Calculated properties

* Ba3MgSe4 (space group Pm-3m): vdW-DF3-opt1 volume per atom 32.8 Å^3/atom
* C49 Si₂Zr, -1.5% uniaxial strain parallel to [100]: HSE06 hybrid DFT minimum optical phonon frequency ω_min at the Γ point (imaginary modes negative) 156.9 cm-1
* Sc2S2Se (space group Immm): PET-OMat-S+D3(BJ) (machine-learned potential) (remark: without LO-TO splitting) highest Γ-point phonon frequency 329 cm-1
* BeSe₂Zn (space group #8): vdW-DF-cx theoretical band gap 2.41 eV
* HfO₈Zn₆ (space group #225): r2SCAN+D3(BJ) minimum optical phonon frequency ω_min at the Γ point (imaginary modes negative) 51.66 cm-1, mean clamped-ion dielectric constant 4.508, mean long-wavelength refractive index 2.123, optical birefringence (extraordinary minus ordinary) 0.000
* wurtzite CSi, under +4.5% shear between [112̄0] and [11̄00]: EDIP (force field) E(ε) − E(0) 9.976 meV/atom, shear stress 6.745 GPa
* Ag₂Al₄CuIr (space group #156), -1.6% uniaxial strain parallel to [112̄0]: DFT (PBEsol) volume per atom 15.5 Å^3/atom
* Ti2Ni2GeSi (space group R3m): SevenNet-l3i5 (machine-learned potential) E_f -0.75 eV/atom
* Hg₃MgSeTe₃ (space group #160), lattice fixed to that of CdHg₃SeTe₃: HSE06 hybrid DFT theoretical band gap 0.66 eV
* AuNTi₃ (space group #221), biaxially strained by +3% in the (001) plane: HISS (remark: doubtful: the cells may be in different spin or electronic states, so their differences needn't come from the stated change) minimum optical phonon frequency ω_min at the Γ point (imaginary modes negative) 128.6 cm-1
* CuGaIrZn (space group #216): MS0 average DOS within approximately ±0.2 eV of the Fermi level 0.380 states/eV per atom, mean Fermi speed 8.177 10⁵ m/s
* AuCaF₅ (space group #2): r2SCAN meta-GGA (remark: doubtful) effective mass of electrons 4.07 m_0
* AlAsBN (space group #38): RPA@r2SCAN E_f -0.61 eV/atom
* Cd₂MgSe₄Zn (space group #8): DFT (PBEsol) (remark: doubtful) mean clamped-ion dielectric constant 6.705, mean long-wavelength refractive index 2.589
* CGe₅ (space group #187): GFN1-xTB (tight binding) minimum optical phonon frequency ω_min at the Γ point (imaginary modes negative) 33.75 cm-1
* BaS₄Sn₂Sr (space group #10): GW (G0W0@HSE06) theoretical band gap 2.03 eV
* O₈PdPtRu₂ (space group #71): optB86b-vdW (remark: doubtful: it includes the strain energy of another functional's geometry) alloy formation enthalpy from the Cmmm parent compounds RuPdO₄ and RuPtO₄ -2.747 meV/atom
* HgMg₃SeTe₃ (space group #6): r2SCAN meta-GGA effective mass of electrons 0.14 m_0
* Cd₄O₃Se (space group #215): PET-OMat-S (machine-learned potential) bulk elastic modulus 74 GPa
* Ti6CuPd (space group Pm-3): r2SCAN+SOC volume per atom 15.7 Å^3/atom
* TeZn (space group #160): HSE06 hybrid DFT theoretical band gap 2.27 eV [lab value: TeZn (F-43m): band gap = 2.26 eV (bulk)]
* Mn₂NiPt₉ (space group #164): PET-OMat-S (machine-learned potential) minimum optical phonon frequency ω_min at the Γ point (imaginary modes negative) 64.79 cm-1
* NiPdSi₂Zr (space group #119): HISS (remark: without LO-TO splitting) highest Γ-point phonon frequency 522 cm-1
* rhombohedral KNbO₃ (space group #160), biaxially strained by +1% in the (101̄0) plane: DFT-LDA volume per atom 12.5 Å^3/atom [lab value: unstrained KNbO3 (P4mm): volume = 12.98 Å³/atom (diffraction)]